{"compound": "HfO2", "space_group": "Pa-3, #205", "method": "PET-OMAD-S (machine-learned potential)", "cell volume per atom [Å3/atom]": 11, "experiment": "HfO2 (P21/c): volume = 11.53 Å³/atom (diffraction)"}
{"compound": "hexagonal La2O2S", "system": "+4.5% shear, axes [11-20] and [1-100]", "method": "PBE", "mean nearest-neighbour (NN) spacing [Å]": 2.530, "shortest S–X distance (X in the first shell) [Å]": 3.016, "d_max from S to its first coordination shell [Å]": 3.088}
{"compound": "rock-salt ScN", "space_group": "Fm-3m", "method": "PBE", "remark": "without LO-TO splitting", "ω_max(Γ) [cm^-1]": 280, "experiment": "ScN (Fm-3m): highest zone-centre phonon = 340.7 cm⁻¹ (film, spectroscopic ellipsometry)"}
{"compound": "CoHfRuSi2", "space_group": "Cmme, #67", "method": "LDA", "near-Fermi-level density of states (DOS, window half-width ≈ 0.2 eV) [states/eV per atom]": 0.650}
{"compound": "hcp Ni", "space_group": "P6_3/mmc, #194", "system": "at 4.5 GPa", "method": "LDA", "cell volume per atom [Å3/atom]": 10, "experiment": "Ni (Fm-3m) at ambient pressure: volume = 10.94 Å³/atom (diffraction)"}
{"compound": "Cu10LaNa", "space_group": "P6/mmm, #191", "method": "PBE", "near-Fermi-level density of states (DOS, window half-width ≈ 0.4 eV) [states/eV per atom]": 0.416}
{"compound": "wurtzite GaN", "space_group": "P63mc", "method": "PBE", "cell volume per atom [Å3/atom]": 12, "experiment": "volume = 11.52 Å³/atom (diffraction)"}
{"compound": "Ge4N8SiZr", "space_group": "C2/m, #12", "method": "HSE06", "calculated band gap [eV]": 2.0}